formula & symmetry & case & functional & remark & result & observed \\
\hline
magnesium zinc cobalt sulfide MgZnCo$_{4}$S$_{8}$ & F$\bar{4}$3m & -3% biaxial strain parallel to (111) & r²SCAN & - & calculated band gap 0.79 eV & - \\
orthorhombic V$_{2}$O$_{5}$ & Pmmn & +3% [001]/[010] shear strain & rSCAN & - & hole mass (harmonic mean over directions) 2.504 m_e & - \\
intermetallic Pd$_{8}$AgAu & P2/m & - & optB86b-vdW & - & density of states within about 0.2 eV of the Fermi level 1.766 states/eV per atom & - \\
intermetallic ScMg$_{5}$ & Cm & under 1 GPa & HSE & - & calculated band gap 0.00 eV & - \\
N & P6$_{3}$/mmc & - & DD-r2SCANH & - & calculated smallest direct gap 14.59 eV & N2 (Pa-3): optical gap = 8.5 eV (film, 6 K, VUV absorption) \\
C$_{4}$H$_{10}$N$_{2}$O$_{4}$ & Pccn & (010) plane strained biaxially by +2%, remaining dimensions unchanged & HSE06+D3(BJ) & - & calculated band gap 7.00 eV & - \\
AlB2-type CrB$_{2}$ & - & - & r²SCAN & - & density of states within about 0.4 eV of the Fermi level 0.509 states/eV per atom; largest spin moment on one atom 2.073 μB & ordered moment = 0.5 μB (hexagonal C32 (AlB2-type), single crystal, for Cr, neutron scattering) \\
As2 Bi3 Ga3 In2 & Imm2 & - & GGA-PBEsol & - & density of states within about 0.2 eV of the Fermi level 0.114 states/eV per atom & - \\
C$_{6}$H$_{14}$F$_{2}$N$_{2}$O$_{10}$Sn$_{2}$ & P$\bar{1}$ & - & r2SCAN+rVV10 & doubtful & hole mass (harmonic mean over directions) 2.501 m_e & - \\
tin telluride SnTe & P6$_{3}$/mmc & using the PbTe cell parameters & r²SCAN & - & elastic constant C33 64.84 GPa; elastic constant C44 28.31 GPa; Poisson's ratio (Hill average) 0.239; longitudinal speed of sound in a polycrystal 3.134 km/s; transverse speed of sound in a polycrystal 1.835 km/s; elastic Debye temperature 184.5 K & unstrained SnTe (Fm-3m): Poisson's ratio = 0.267 (isotropic average of measured elastic constants), longitudinal speed of sound = 3005 m/s, transverse speed of sound = 1750 m/s (ultrasonic pulse echo); unstrained SnTe (phase not stated): Debye temperature = 132 K (85 to 250 K, from Mössbauer recoil-free fraction, Mössbauer effect) \\
zirconium titanium selenide ZrTi$_{3}$Se$_{12}$ & Cm & +1% uniaxial deformation along [100] & HSE06+D3 & - & lattice constant a 10.71 Å; lattice constant b 7.170 Å; lattice constant c 10.24 Å; density 5.466 g/cm³; mean distance to the nearest neighbour 2.455 Å; shortest distance from Zr to its first shell of neighbours 2.673 Å & - \\
Ge1 O1 Se1 & P3$_{1}$ & - & HSE & - & calculated band gap 2.51 eV & - \\